[r2SCAN] LiMgAlSi3As6 (No. 9): E_f = -0.37 eV per atom
[r2SCAN+rVV10] K2TaNiAs2 (No. 115): crystal density = 4.52 g/cm^3, energy relative to competing phases = 88 meV atom⁻¹, E_coh = 4.02 eV per atom, DOS(E_F) = 0.57 per eV per atom
[HSE06] Hf9Co6Sb10 (No. 81): computed direct gap E_g^dir = 0.41 eV, computed E_gap with SO coupling = 0.36 eV
[r2SCAN] Cu2CdGe5S12 (I-4), (107) surface (remark: may be polar): surface energy per unit area = 0.56 J m⁻²
[r2SCAN] Ra2Nb4O7 (I4/mmm): surface energy of the most stable facet and termination = 0.46 J m⁻²
[HSE06+D3] MgGa2Se4 (No. 166): computed bandgap = 1.37 eV; vs lab value: band gap = 2.2 eV (290 K, optical absorption)
[r2SCAN] RuTeSe (No. 31): magnetic moment per atom = 0.00 μB per atom
[r2SCAN+U] Tl2Ba5Fe5(SO4)12 (No. 2): crystal density = 4.20 g/cm^3, energy relative to competing phases = 43 meV atom⁻¹
[r2SCAN] KRh3O6 (Cmcm): atomic volume = 15.1 A^3/atom
[r2SCAN] Hf7Ge16OsO48 (No. 3): crystal density = 5.59 g/cm^3, E_coh = 5.75 eV per atom
[r2SCAN] Ca3Y3Al2(110) surface (No. 229): surface energy per unit area = 0.80 J m⁻²
[r2SCAN+rVV10] Pt2BiSb (P-6m2): E_f = -0.33 eV per atom
[r2SCAN+U+rVV10] Cu3B2O6(10-2) surface (No. 2): IP = 5.57 eV
[HSE06] AgCuSiS3 (No. 9): E_f = -0.51 eV per atom
[HSE06] Y8(CN2)3N6 (P-31m): E_f = -1.26 eV per atom
[r2SCAN] LiSrCaAlSbSe2 (No. 166): crystal density = 3.95 g/cm^3, energy relative to competing phases = 33 meV atom⁻¹, E_coh = 3.89 eV per atom